Calculated properties

1. chalcopyrite copper indium ditelluride, substitutional thallium impurity at the indium site, sublattice concentration 1/10: HSE06 calculated widest band gap in the vicinity of the Fermi level 0.885 eV, calculated HOMO-LUMO energy gap ΔEHL 0.885 eV; vs measured: undoped CuInTe2 (I-42d): band gap = 0.96 eV (approximate)
2. Al₂InSb₃ (space group No. 6), neutral indium-on-antimony antisite (site 3 of 6), 48-atom supercell: HSE06 calculated widest band gap in the vicinity of the Fermi level 1.046 eV
3. SSe₄Zn₅ (space group No. 82), substitutional iodine impurity at the selenium site, sublattice concentration 1/16: r2SCAN calculated widest band gap in the vicinity of the Fermi level 1.927 eV, calculated HOMO-LUMO energy gap ΔEHL 0.000 eV; vs measured: ZnS0.2Se0.8 (P63mc): band gap = 2.84 eV (nanostructure, UV-vis absorption edge)
4. pyrite-type ruthenium disulphide (space group No. 205): HSE06 calculated widest band gap in the vicinity of the Fermi level 1.810 eV, calculated HOMO-LUMO energy gap ΔEHL 1.810 eV; vs measured: band gap = 1.3 eV (single crystal, optical)
5. Pb5SnS3Se3 (space group P3m1), Sb substituting for S (site 1 of 3), 1 in 9: M06-SX calculated widest band gap in the vicinity of the Fermi level 0.324 eV, max. atomic spin moment ms 0.130 μB
6. La₃O₉ScY₂ (space group No. 8), substitutional lutetium impurity at the yttrium site (site 2 of 2), sublattice concentration 1/4: HSE06 calculated widest band gap in the vicinity of the Fermi level 5.252 eV, calculated HOMO-LUMO energy gap ΔEHL 5.252 eV
7. chalcopyrite silver aluminum disulfide, substitutional ruthenium impurity at the aluminum site, sublattice concentration 1/10: revPBE0 calculated widest band gap in the vicinity of the Fermi level 1.937 eV, calculated HOMO-LUMO energy gap ΔEHL 1.937 eV, total magnetic moment per cell 1 μB, max. atomic spin moment ms 0.631 μB; vs measured: undoped AgAlS2 (I-42d): band gap = 3.13 eV (single crystal, room-temperature gap)
8. Al₃B₄ErO₁₂ (space group No. 155): HSE06 (remark: doubtful) calculated widest band gap in the vicinity of the Fermi level 5.715 eV, calculated HOMO-LUMO energy gap ΔEHL 5.715 eV